Computed values

Mg2Pt3O8 (R3m) by r²SCAN -> average volume per atom 12 Å³ per atom
Li$_2$AuSn (F$\bar{4}$3m) by r²SCAN -> average volume per atom 17 Å³ per atom; vs observed: volume 16.68 Å³/atom (diffraction)
Mo$_2$Be$_2$C$_3$ (R$\bar{3}$m) by r²SCAN -> average volume per atom 9 Å³ per atom
Sr$_2$NiO$_3$ (Immm) by r2SCAN+U -> average volume per atom 14 Å³ per atom
KGaSb$_4$ (Pnma) by HSE -> average volume per atom 33 Å³ per atom
Ba$_4$Pb$_2$Mg$_{11}$F$_{34}$ (P$\bar{1}$) by r²SCAN -> average volume per atom 13 Å³ per atom
CrAl4 (Im-3m) by r²SCAN -> average volume per atom 18 Å³ per atom
Ti$_2$OBr$_6$ (Pa$\bar{3}$) by HSE -> average volume per atom 52 Å³ per atom
GdSbSiO$_6$ (P312) by r²SCAN -> average volume per atom 12 Å³ per atom
Pd$_{19}$Pt$_2$Au$_6$O$_{30}$ (Immm) by r²SCAN -> average volume per atom 13 Å³ per atom
KNaCa$_2$W$_2$Re$_2$O$_{16}$ (P2) by r²SCAN -> average volume per atom 14 Å³ per atom
YC (Cm) by r²SCAN -> average volume per atom 19 Å³ per atom
WPd4 (I4/m) by r²SCAN -> average volume per atom 15 Å³ per atom
ScTi$_2$N$_3$ (P6$_3$/mmc) by r²SCAN -> average volume per atom 10 Å³ per atom
Pb2GeS4 (P21) by r2SCAN+rVV10 -> average volume per atom 25 Å³ per atom; vs observed: Pb2GeS4 (P21/c): volume 25.22 Å³/atom (diffraction)
Y5ZrN4F4 (P2/m) by r2SCAN+D4 -> average volume per atom 14 Å³ per atom
LiVF$_6$ (R$\bar{3}$) by r²SCAN -> average volume per atom 12 Å³ per atom
chalcopyrite ZnSnSb$_2$ by r2SCAN+rVV10 -> average volume per atom 31 Å³ per atom
CsCuHfTe$_3$ (P2$_1$/m) by r2SCAN+rVV10 -> average volume per atom 33 Å³ per atom
SiAsTe$_3$ (R$\bar{3}$) by HSE -> average volume per atom 35 Å³ per atom
CaN$_4$ (P4/mbm) by r²SCAN -> average volume per atom 13 Å³ per atom
Ca6FeN5 (P63/mcm) by r²SCAN -> average volume per atom 17 Å³ per atom
YWB$_4$ (Cmmm) by r²SCAN -> average volume per atom 11 Å³ per atom
(SF$_3$)(BF$_4$) (R3) by r2SCAN+rVV10 -> average volume per atom 17 Å³ per atom; vs observed: (SF3)(BF4) (Pnma): volume 13.77 Å³/atom (diffraction)